Computed values

| Compound | Symmetry | Case | experimental value | Functional | Remark | Result |
|---|---|---|---|---|---|---|
| Ca3Cd2Cu2As4 | P-3m1 | -0.75% biaxial strain in the (11-20) plane | - | HISS | - | calculated E_g^dir 1.346 eV; strain energy E_s 0.968 meV per atom; average in-plane stress (σ_xx + σ_yy)/2 (tensile > 0) -0.965 GPa |
| intermetallic Hf2IrCu | Fm-3m | keeping the Hf2FeCu lattice | - | r2SCAN | - | softest optical mode frequency at q = 0 (negative if unstable) 91.05 cm⁻¹ |
| NaCuC2 | P4/mmm | - | - | vdW-DF-cx | - | V/N 17.2 Å³/atom |
| Co2B (cobalt boride) | I4/mcm | - | - | AM05 | - | enthalpy of formation -0.33 eV atom⁻¹ |
| Sr2MgTe3 (strontium magnesium telluride) | P-3m1 | - | - | r2SCAN | - | softest optical mode frequency at q = 0 (negative if unstable) 59.54 cm⁻¹; lattice thermal conductivity at 300 K, averaged over x, y and z 1.824 W/(m·K); lattice thermal conductivity perpendicular to the c axis at 300 K 1.561 W/(m·K); phonon thermal conductivity along the c-axis at 300 K 2.351 W/(m·K); orientation-averaged phonon thermal conductivity at 300 K for isotopically pure material 1.841 W/(m·K) |
| NiGaSn | F-43m | - | - | r2SCAN | without LO-TO splitting | ω_max(Γ) 203 cm⁻¹ |
| TeCl3 | Cm | at a pressure of 2 GPa | - | HSE06+D3 | - | lattice parameter along the a axis 6.193 angstrom; lattice parameter b 11.25 angstrom; c 6.587 angstrom; mass density 3.578 g/cc; mean nearest-neighbour distance 2.444 angstrom; shortest Cl–neighbor distance in the first coordination shell 2.368 angstrom |
| ZnTe | F-43m | - | volume 28.22 Å³/atom (diffraction) | r2SCAN | - | V/N 28.6 Å³/atom |
| CsRb4F5 | C2/m | - | - | r2SCAN+D3(BJ) | - | conduction-band effective mass 0.46 mₑ |
| Re6AlGe (rhenium aluminum germanide) | Pm-3 | - | - | r2SCAN | - | V/N 14.6 Å³/atom |
| intermetallic CrFeCoSn | F-43m | - | - | HSE06 | - | enthalpy of formation 0.11 eV atom⁻¹ |
| ZnAlAsSe | R3m | - | - | r2SCAN | doubtful | phonon thermal conductivity along the c-axis at 300 K 16.44 W/(m·K) |
| LiAgTe | F-43m | - | - | PET-OMAD-S (machine-learned potential) | - | V/N 23.1 Å³/atom |
| CuSiP2 | P-4m2 | - | - | PBEsol | - | orientation-averaged ρλ product 19.07 10⁻¹⁶ Ω m²; (ρλ)_ab 16.04 10⁻¹⁶ Ω m²; ρ × λ parallel to the c axis 30.64 10⁻¹⁶ Ω m²; Poisson's ratio (Voigt–Reuss–Hill average) 0.327; longitudinal sound velocity v_l (polycrystalline) 6.589 km s⁻¹; S-wave velocity of the polycrystalline material 3.342 km s⁻¹ |
| ZrGeO4 | Cmmm | (001) biaxial strain, ε = +1.5% | unstrained ZrGeO4 (I41/a): volume 10.41 Å³/atom (diffraction) | PBEsol | - | V/N 11.3 Å³/atom |
| Rb2AgRhH6 | P-3m1 | -3% biaxial strain in the (0001) plane | - | LDA | - | strain energy E_s 4.965 meV per atom; average in-plane stress (σ_xx + σ_yy)/2 (tensile > 0) -1.818 GPa |
| intermetallic HfAuAl | Amm2 | - | - | r2SCAN | doubtful: two programs disagree under PBEsol | lattice parameter along the a axis 3.192 angstrom |
| intermetallic RhIn2 | Fm-3m | - | - | HSE06 | - | V/N 21.0 Å³/atom |
| intermetallic Nb2Mo | P4/mmm | - | - | BEEF-vdW | - | density of states within about 0.4 eV of the Fermi energy 1.003 states/eV per atom |
| CdAsO2Cl | P2_1/m | - | - | r2SCAN | - | V/N 17.0 Å³/atom |
| MgNiO2 (magnesium nickel oxide) | I4_1/amd | - | - | HSE06 | not the ground state | calculated energy band gap 3.49 eV |
| Zn2PS4 | I-42m | - | - | r2SCAN | doubtful | lattice parameter along the a axis 5.414 angstrom; mean bond length between the Zn site and its 4 nearest neighbours 2.339 angstrom |
| Sn2Si2CGe3 | Amm2 | -4.5% [001] uniaxial strain | - | PBEsol | without LO-TO splitting | ω_max(Γ) 524 cm⁻¹ |
| intermetallic V2MoIr | Fm-3m | - | - | vdW-DF2 | - | density of states within about 0.2 eV of the Fermi energy 1.298 states/eV per atom |
| enargite-type Cu3PS4 | - | (010) biaxial strain, ε = -1.5% | - | LDA | - | calculated E_g^dir 1.424 eV |
| AgZn3InTe5 | P1 | - | - | r2SCAN | without LO-TO splitting | ω_max(Γ) 189 cm⁻¹ |
| BeGaAlSe4 | I-4 | +1.6% biaxial strain in the (001) plane, other dimensions held | - | PET-OMAD-S (machine-learned potential) | without LO-TO splitting | ω_max(Γ) 477 cm⁻¹ |
| YIn4P5 | I-4m2 | - | - | HISS | - | conduction-band effective mass 0.15 mₑ |
| Cs2K2OAt2 | I4/mmm | - | - | SG4 | doubtful | static relative permittivity 7.5 |
| WC-type TaC | P-6m2 | applied [11-20]–[1-100] shear of +3.38% | - | HSE06 | - | density of states within about 0.2 eV of the Fermi energy 0.660 states/eV per atom; avg. Fermi velocity v_F 4.433 10⁵ m/s; strain energy E_s 8.022 meV per atom; shearing stress 6.513 GPa |
| W6Ge2P | P-62m | - | - | PBEsol | - | density of states within about 0.2 eV of the Fermi energy 0.792 states/eV per atom |
| TiMo2Si2C5 | R3m | +2% biaxial strain in the (0001) plane | - | PET-OMAD-S (machine-learned potential) | - | softest optical mode frequency at q = 0 (negative if unstable) 44.89 cm⁻¹ |